| crystal | space group | system | functional | result | experiment |
|---|---|---|---|---|---|
| hexagonal Al₂CO | P6̄m2, hexagonal | substitutional nitrogen impurity at the carbon site (N_C), site fraction 1/8 | r2SCAN | a-axis length 3.429 Å; lattice parameter c 4.093 Å; ⟨d⟩ from the doped site to its 5 NNs 2.023 Å; lattice volume change on a per-atom basis 0.233 % | - |
| orthorhombic LiLaTi₂O₆ | Pmm2, orthorhombic | - | r2SCAN | a-axis length 3.875 Å; b 7.747 Å; lattice parameter c 3.947 Å | - |
| monoclinic Si₂CGe | Cm, monoclinic | - | PBEsol | a-axis length 11.41 Å; b 3.401 Å; lattice parameter c 6.188 Å; β angle of the conventional unit cell 99.55 ° | - |
| orthorhombic AgCuS | Cmcm, orthorhombic | - | PBEsol | a-axis length 3.907 Å; b 6.724 Å; lattice parameter c 8.046 Å; theoretical density 6.395 g/cc; mean nearest-neighbor separation 2.297 Å; separation of the closest pair of atoms 2.241 Å | a = 4.06, b = 6.66, c = 7.99 Å (diffraction, on the paper's own axes), density 6.26 g/cm³ (stromeyerite, calculated from X-ray cell) |
| NbWS4 | P1 | - | PBE+D3(BJ) | a-axis length 3.230 Å; b 5.606 Å; lattice parameter c 6.167 Å; theoretical density 6.319 g/cc; mean nearest-neighbor separation 2.417 Å; mean separation ⟨d⟩ between niobium and its 6 closest neighbors 2.449 Å | - |
| trigonal GaAl₂N₃ | P3m1, trigonal | substitutional magnesium impurity at the aluminum site (Mg_Al) (site 1 of 4), 8.33% Mg doping | PBE | a-axis length 3.172 Å; lattice parameter c 15.34 Å; ⟨d⟩ from the doped site to its 4 NNs 2.065 Å; lattice volume change on a per-atom basis 1.189 % | - |
| TiNbAlC | P-6m2 | Sn substituting for Al (next to 6 Al and 6 Ti), 25% Sn | PBEsol | a-axis length 3.076 Å; lattice parameter c 13.80 Å; ⟨d⟩ from the doped site to its 12 NNs 2.994 Å; lattice volume change on a per-atom basis 1.649 % | - |
| hexagonal TaSTe | P6̄m2, hexagonal | substitutional niobium impurity at the tantalum site (Nb_Ta) (next to 6 Te), 25% Nb doping | rev-vdW-DF2 | a-axis length 3.423 Å; ⟨d⟩ from the doped site to its 6 NNs 2.797 Å; lattice volume change on a per-atom basis 0.100 % | - |
| V2AlC MAX phase | P63/mmc | Ga substituting for Al, 1 in 8 | r2SCAN | a-axis length 2.887 Å; lattice parameter c 13.09 Å; ⟨d⟩ from the doped site to its 12 NNs 2.797 Å; lattice volume change on a per-atom basis -0.064 % | - |
| Bi₂InSbTe₆ | - | ultrathin sheet | PBEsol | a-axis length 4.283 Å; b 7.441 Å; distance between the outermost atomic planes 7.362 Å | - |
| Bi₃SbTe₆ | - | substitutional manganese impurity at the bismuth site (Mn_Bi) (site 1 of 3) in a sheet, site fraction 1/6 | PBE | a-axis length 4.348 Å; b 7.527 Å; distance between the outermost atomic planes 7.578 Å; ⟨d⟩ from the doped site to its 6 NNs 2.855 Å; relative variation of the area per atom -2.351 % | - |
| trigonal Sn₂Si₆C₇Ge | P3m1, trigonal | - | PBEsol | a-axis length 3.259 Å; lattice parameter c 22.11 Å | - |